Simulation summary

When tetragonal VFe2 (space group No. 139) is calculated with r²SCAN, the field gradient Vzz (V) is 0.35 ×10²¹ V/m², the field gradient's asymmetry (V) is 0.00, the quadrupole coupling size (V) is 0.439 MHz, the highest NQR line (V) is 0.094 MHz, the field gradient Vzz (Fe) is -2.02 ×10²¹ V/m² and the field gradient's asymmetry (Fe) is 0.00.

We ran r²SCAN+rVV10 on monoclinic Tl2PaU2Se6 (space group No. 12) and found that its electrons per atom (filled shells, U 6d) is 2.0, its electrons per atom (filled shells, U 5f) is 3.1, its band centre from the valence band top (filled shells, U 5f) is -0.47 eV, its electrons per atom (filled shells, Se 4p) is 4.4 and its band centre from the valence band top (filled shells, Se 4p) is -3.25 eV.

We ran r²SCAN on tetragonal LaNiZnSn2 (space group No. 129) and found that its reflectance (450 nm) is 51 %, its reflectance (550 nm) is 49 %, its reflectance (633 nm) is 53 % and its reflectance (650 nm) is 53 %.

We ran r²SCAN on monoclinic Zr2TiPd4P4 (space group No. 6) and found that its elastic constant (C44) is 77.2 GPa, its elastic constant (C55) is 62.4 GPa, its elastic constant (C66) is 85.4 GPa, its elastic constant (C15) is 7.3 GPa, its elastic constant (C25) is -7.8 GPa and its elastic constant (C35) is 8.6 GPa.

We ran r²SCAN+rVV10 on monoclinic NaCaBrCl2 (space group No. 11) and found that its energy of formation is -2.32 eV per atom.

We ran r²SCAN+U+rVV10 on triclinic NaTl2MnBr6 (space group No. 2) and found that its electron mass (at 6° from a) is 1.7 m_e, its electron mass (at 19° from [1−1−1]) is 3.8 m_e and its electron mass (at 16° from the normal to the ac plane) is 6.8 m_e.

We ran r²SCAN+rVV10 on rhombohedral Ba8BiSb3At4 (space group No. 166) and found that its mean Bader charge (Ba) is 1.33 e, its mean Bader charge (Bi) is -1.81 e, its mean Bader charge (Sb) is -1.86 e and its mean Bader charge (At) is -0.82 e.

We ran GW (G0W0 from r²SCAN) on orthorhombic Ca2PO3N (space group No. 62) and found that its computed least direct gap is 6.57 eV, its quasiparticle weight at valence top is 0.80 and its quasiparticle weight at conduction bottom is 0.85.

When Mo2Rh5Pt5 (space group C2/m) is calculated with r²SCAN, the colour CIELAB (L*) is 89, the colour CIELAB (a*) is 0.00, the colour CIELAB (b*) is 1 and the colour CIELAB (C*) is 1.

We ran r²SCAN on tetragonal Ca6Al2N (space group No. 139) and found that its interband ε2 (3 eV) is 8.7 and its interband ε2 (5 eV) is 5.3.

We ran r²SCAN+U+rVV10 on NiC4O4·4H2O (space group C2/c) and found that its volume is 8.9 Å³ per atom. In experiments on it, the volume is 9.29 Å³/atom (298 K, diffraction).

When monoclinic Ag3SbBr2F6 (space group No. 12) is calculated with r²SCAN, the field gradient Vzz (Sb) is 2.12 ×10²¹ V/m², the field gradient's asymmetry (Sb) is 0.40, the quadrupole coupling size (Sb) is 27.8 MHz, the highest NQR line (Sb) is 8.10 MHz, the field gradient Vzz (Br) is 15.5 ×10²¹ V/m² and the field gradient's asymmetry (Br) is 0.68.

When cubic Ti2ZnGa (space group No. 225) is calculated with r²SCAN, the site moments (Ti) is 0.34 μB.

We ran r²SCAN on Ba2CuO2Cl (space group R-3m) and found that its mean electron mass is 1.30 electron masses.

When monoclinic IrVTe4 (space group No. 8) is calculated with r²SCAN+rVV10, the bulk modulus is 42 GPa.

We ran r²SCAN on trigonal Ca3Y2Mg4 (space group No. 164) and found that its states at the Fermi level is 0.91 per eV per atom.